Ba<sub>2</sub>SnTiO<sub>6</sub> [P4/mmm], under biaxial strain of +1.5% in the (110) plane by SevenNet-0 (machine-learned potential) => volume 14 Å³ per atom
Pb<sub>3</sub>HgVP<sub>4</sub> [P-43m], pressurized to 6 GPa by DFT-PBEsol => volume 24 Å³ per atom
Sc<sub>2</sub>GaAlN<sub>4</sub> [Imm2] by PET-OMat-S (machine-learned potential) => volume 10 Å³ per atom
tetragonal lead titanate [P4mm] by SevenNet-l3i5 (machine-learned potential) (remark: doubtful: it relaxed to a cell whose proportions differ from the given one's by over 8%) => volume 14 Å³ per atom [measured: volume = 12.67 Å³/atom (158 K, diffraction)]
wurtzite cadmium selenide [P6<sub>3</sub>mc], -1% [0001] uniaxial strain by PET-OMat-S (machine-learned potential) => volume 30 Å³ per atom [measured: unstrained CdSe (P63mc): volume = 28.05 Å³/atom (diffraction)]
Pb<sub>2</sub>HfTiO<sub>6</sub> [Imm2] by MACE-MPA-0 (machine-learned potential) => volume 14 Å³ per atom
ScLuO<sub>3</sub> [P3m1], -3% [1-100] uniaxial strain by PET-OMat-S (machine-learned potential) => volume 12 Å³ per atom
Sn6O [P-31m] by WC => volume 24 Å³ per atom
InAl3NAs3 [Cm] by CHGNet 0.3.0 (machine-learned potential) => volume 21 Å³ per atom
RuFe<sub>2</sub>Ni [P4/mmm], +2% [001] uniaxial strain by CHGNet 0.3.0 (machine-learned potential) => volume 12 Å³ per atom
Zn<sub>2</sub>HfSnO<sub>6</sub> [R3], under biaxial strain of +1.6% in the (11-20) plane by DFT-PBEsol => volume 12 Å³ per atom
LaPd<sub>2</sub> [P6/mmm] by MACE-MPA-0 (machine-learned potential) => volume 23 Å³ per atom
ordered Hf<sub>0.5</sub>Ti<sub>0.5</sub>O<sub>2</sub> [Pmmm] by DFT (r2SCAN) => volume 11 Å³ per atom
strontium hydride [Fm-3m] by DFT-PBEsol => volume 16 Å³ per atom [measured: SrH2 (Pnma): volume = 14.93 Å³/atom (293 K, diffraction)]
FeMoPBi [P3m1] by MACE-MPA-0 (machine-learned potential) => volume 17 Å³ per atom
MoGeSi [I4mm] by DFT (LDA) => volume 14 Å³ per atom
Sc<sub>2</sub>YAlO<sub>6</sub> [R3] by MACE-MPA-0+D3(BJ) (machine-learned potential) => volume 12 Å³ per atom
Ge2BiSbTe5 [P1], P1 order with 56% unlike pairs by MACE-MPA-0 (machine-learned potential) => volume 33 Å³ per atom
lithium aluminate [R-3m] by rigid-ion Morse (force field) => volume 10 Å³ per atom [measured: LiAlO2 (P41212): volume = 10.52 Å³/atom (diffraction)]
AgAl [Pm], under biaxial strain of +3% in the (001) plane by DFT (r2SCAN) => volume 17 Å³ per atom [measured: unstrained AgAl (R-3m): volume = 17.18 Å³/atom (diffraction)]
cotunnite-type stannous chloride, under biaxial strain of +1.5% in the (100) plane by rev-vdW-DF2 => volume 26 Å³ per atom [measured: unstrained SnCl2 (Pnma): volume = 26.49 Å³/atom (diffraction)]
LuNi<sub>4</sub>P<sub>2</sub> [P4<sub>2</sub>/mnm] by DFT (r2SCAN) => volume 12 Å³ per atom
Na12Hg2CuAgO8 [Amm2] by DFT (r2SCAN) => volume 18 Å³ per atom
Ga3AlP3As [Cm], +3% biaxial strain in the (001) plane by PET-OMat-S (machine-learned potential) => volume 22 Å³ per atom
cesium iodide [Fm-3m] by DFT-PBEsol => volume 56 Å³ per atom [measured: CsI (Pm-3m): volume = 47.62 Å³/atom (diffraction)]
W<sub>2</sub>Mo [P-3m1] by PET-OMat-S (machine-learned potential) => volume 16 Å³ per atom
GaY<sub>2</sub>BBi<sub>4</sub> [P3m1] by PET-OMat-S (machine-learned potential) => volume 34 Å³ per atom
ordered Si<sub>0.5</sub>Sn<sub>0.5</sub> [Cm] by PET-OMAD-S (machine-learned potential) => volume 27 Å³ per atom
zinc-blende aluminum arsenide by GFN1-xTB (tight binding) => volume 22 Å³ per atom [measured: volume = 22.67 Å³/atom (diffraction)]
KInTe<sub>2</sub> [I4/mcm] by DFT (LDA) => volume 32 Å³ per atom [measured: volume = 33.78 Å³/atom (296 K, diffraction)]
GaAlNP [R3m], pressurized to 2.5 GPa by PET-MAD-S 1.6 (machine-learned potential) => volume 15 Å³ per atom
SnGeSi3 [R3m], -1% biaxial strain in the (0001) plane by DFT-PBE => volume 24 Å³ per atom